Sr2ZrPbO6 (Pmna) was studied in TM, where its cell volume per atom equals 14.5 Å³/atom.
Within DFT (PBEsol), LaPtPb2Si (I4mm) (+1.2% uniaxial strain along [110]) is found to have a cell volume per atom of 24.2 Å³/atom.
PbB2F8 (P-3m1) was studied in r²SCAN+rVV10, where its formation energy per atom equals -2.97 eV/atom.
MgCdTe2 (P4/mmm) was studied in hybrid DFT (HSE06), where its calculated electronic band gap equals 0.00 eV.
Mo5Ir3Ni2 (Cm) (at 10 GPa) was studied in MACE-MPA-0 (machine-learned potential), where its cell volume per atom equals 13.8 Å³/atom.
C10H10Cl4N2Pt (C2/m) (at 2 GPa) was studied in r²SCAN+D3(BJ), where its maximum first-shell bond length around chlorine equals 2.775 Å and its volumetric strain equals -7.672 %.
Li3SbO4 (P-43n) was studied in DFT (PBEsol), where its calculated electronic band gap equals 2.35 eV.
Within LAK, VMnFe (P4/nmm) (remark: doubtful) is found to have a magnetization M of 1.46 Bohr magnetons per atom.
Within r²SCAN+D3(BJ), C20H20F6O4PS12 (P-1) is found to have an a-axis lattice constant of 5.680 Å, a length of lattice vector b of 8.905 Å, a c of 15.88 Å, a volumetric mass density of 1.925 g/cc, a mean nearest-neighbour (NN) spacing of 1.326 Å and a shortest bond length from P to its first coordination sphere of 1.615 Å. Measurements on it find a = 5.781, b = 9.22, c = 15.784 Å (single crystal, 293 K, single-crystal X-ray diffraction, on the paper's own axes).
PbZrO3 (R-3c) (+4.5% shear strain between [1-100] and [0001]) was studied in DFT (LDA), where its average electron effective mass equals 0.33 m_e.
Within HSE06+D3(BJ), Sn2C3 (Imma) (remark: doubtful: it relaxed to a cell whose proportions differ from the given one's by over 8%) is found to have a formation energy per atom of 1.14 eV/atom.
BaAl2O4 (P6322) (+1.2% biaxial strain in the (0001) plane) was studied in DFT (r2SCAN), where its cell volume per atom equals 15.2 Å³/atom. In experiments on unstrained BaAl2O4 (P6322), the volume is 14.88 Å³/atom (diffraction).